First-principles data

Q: What does r2SCAN0 give for triclinic Y16Al15CrO48 (P-1)?
A: The V/N is 10.1 Å³ per atom.

Q: What does r2SCAN+rVV10 give for triclinic In24ReAs7Se24 (P1) (remark: the magnetic order is undecided)?
A: The magnetic moment per atom is 0.04 μB per atom.

Q: What does r2SCAN give for cubic Tb4AgGa12 (Im-3m)?
A: The crystallographic density D_x is 8.14 g cm⁻³, the E_compound − E_competing phases is 8 meV/atom and the density of states at the Fermi energy is 0.34 per eV per atom.

Q: What does r2SCAN+rVV10 give for the (311) surface plane of cubic Li2MgGe (F-43m) (remark: perhaps lowered by a distortion)?
A: The surface energy is 0.86 J/m².

Task: estimate the r2SCAN result for cubic TiGe (P213) (no spin).
Answer: V/N 16.3 Å³ per atom

Q: What does r2SCAN give for orthorhombic Tm2Ni2Pb (Cmmm)?
A: The crystallographic density D_x is 11.08 g cm⁻³, the E_compound − E_competing phases is -15 meV/atom and the density of states at the Fermi energy is 0.56 per eV per atom.

Task: estimate the r2SCAN result for monoclinic HfTi2N2 (C2/m).
Answer: magnetic moment per atom 0.00 μB per atom

Task: estimate the r2SCAN result for a neutral O vacancy in CaSnO3 (Pnma) (O-rich).
Answer: energy of formation 4.81 eV

Q: What does r2SCAN give for CeAgCd (P63/mmc)?
A: The crystallographic density D_x is 8.45 g cm⁻³, the E_compound − E_competing phases is -11 meV/atom and the density of states at the Fermi energy is 0.65 per eV per atom.

Task: estimate the PBEsol result for μ-Nb6Co7 (R-3m).
Answer: bulk modulus B 237 GPa

Task: estimate the DD-r2SCANH with spin-orbit coupling result for rhombohedral Lu3AlO6 (R-3).
Answer: offset of the lowest direct gap above the band gap computed with DD-r²SCANH 0.16 eV

Q: What does HSE06 give for K2AuSb (Cmcm)?
A: The calculated minimum direct band gap is 1.58 eV and the calculated E_gap with SO coupling is 1.39 eV.

Task: estimate the HSE06 result for orthorhombic HgS2 (Pbca) (no spin).
Answer: calculated minimum direct band gap 2.01 eV and crystallographic density D_x 5.68 g cm⁻³

Task: estimate the r2SCAN, for its lowest face result for orthorhombic Gd2Ni3 (Cmce).
Answer: surface formation energy per unit area 1.21 J/m² and work function 2.92 eV

Task: estimate the r2SCAN+rVV10 result for the (113) surface plane of tetragonal Sc2CuGa8 (P4/mmm).
Answer: work function φ 4.38 eV

Q: What does r2SCAN give for tetragonal La4Ag (I4/m)?
A: The crystallographic density D_x is 6.52 g cm⁻³, the E_compound − E_competing phases is 5 meV/atom, the energy of cohesion is 3.82 eV atom⁻¹ and the density of states at the Fermi energy is 1.24 per eV per atom.

Task: estimate the r2SCAN result for tetragonal CaZn7Sn8As16 (I-4).
Answer: magnetic moment per atom 0.00 μB per atom

Task: estimate the r2SCAN result for VCr3Ga2C2 (P3m1).
Answer: shear modulus G 120 GPa and Young modulus 288 GPa

Task: estimate the an estimate of Eu²⁺'s light (r2SCAN+U ΔSCF and a learned potential's force constants) result for rhombohedral Sr3(BO3)2 (R-3c).
Answer: estimated Stokes shift of divalent europium luminescence 0.51 eV and estimated Eu²⁺ emission bandwidth at 300 K 285 meV

Task: estimate the r2SCAN+rVV10 result for interstitial Si in In8As7P (F-43m).
Answer: E_b of one added Si atom -3.85 eV, partial atomic volume of a single added Si atom 22.9 Å^3 and total magnetic moment of the cell with one extra Si atom relative to the pristine cell 0.00 Bohr magnetons

Task: estimate the r2SCAN result for the (110) surface of CaMg11Al (C2/m).
Answer: surface energy 0.72 J/m²

Q: What does HSE06 give for M'-YTaO4 (P2/c)?
A: The calculated minimum direct band gap is 6.11 eV.
When YTaO4 (C2/c) is measured, the optical gap is 5.0 eV (single crystal, absorption edge from Tauc plots of polarized transmittance).

Task: estimate the r2SCAN result for tetragonal Co4Pd5 (I4/mmm).
Answer: crystallographic density D_x 10.66 g cm⁻³, E_compound − E_competing phases 40 meV/atom, energy of cohesion 4.36 eV atom⁻¹ and density of states at the Fermi energy 0.72 per eV per atom

Task: estimate the HSE06 result for tetragonal SrBi2Ta2O9 (I4/mmm).
Answer: calculated minimum direct band gap 4.12 eV and calculated E_gap with SO coupling 3.16 eV
In experiments on SrBi2Ta2O9 (Cmc21), the band gap is 3.94 eV (photoconductivity).